DFT results

- L12 FePt3: DFT-PBE (remark: not the ground state) average volume per atom 14.9 Å³ per atom [experiment: volume = 14.42 Å³/atom (diffraction)]